[optB86b-vdW] TaIr in #141, substitutional Ti impurity at the Ta site (Ti_Ta), 1 in every 18 substituted: near-Fermi-level density of states (DOS, window half-width ≈ 0.4 eV) = 0.605 states/eV per atom
[HSE06+D3(BJ)] V3S2 in #139, two-dimensional structure, 1L: WF = 4.29 eV
[r²SCAN+SOC] Zr2TaC2N (11-20) in #156, thickness t = 6.5 Å: WF = 3.28 eV
[LDA] YMo2Si2C in #123: near-Fermi-level density of states (DOS, window half-width ≈ 0.4 eV) = 0.550 states/eV per atom
[PBEsol] Cs2Cd2AsBi in P4mm, neutral As vacancy, 24-atom cell, from the pure elements: formation energy = 1.89 eV
[HSE06] MgZn3O4 in #26, substitutional S impurity at the O site (S_O) (site 3 of 4), 1 in every 16 substituted: calculated widest gap in the density of states around EF = 2.506 eV, calculated energy gap between occupied and unoccupied states = 2.506 eV [experiment: MgZn3O4 (alloy, P63mc): band gap 3.83 eV (film, optical absorption)]
[HSE06] Ba2SnSiS6 in #5: median optical transition energy E_med = 7.508 eV
[r2SCAN] Zn2GeTe4 in I-42m: hole effective mass (harmonic mean over directions) = 0.356 m_0
[HSE06] Nb2BAs in P63/mmc, Sn substituting for As, 1 in 8: near-Fermi-level density of states (DOS, window half-width ≈ 0.4 eV) = 0.257 states/eV per atom
[r2SCAN] zinc-blende CdSe: effective mass of electrons = 0.09 m_0 [experiment: CdSe (F-43m): electron mass 0.119 m_e (film, doped, 10.5 nm, 4.2 K, cyclotron resonance)]
[SevenNet-0 (machine-learned potential)] Mn5Fe2Ni3 in #65: bulk modulus K = 133 GPa
[PET-OMAD-S (machine-learned potential)] Ta3Al2 in #127: atomic volume = 16.6 Å3/atom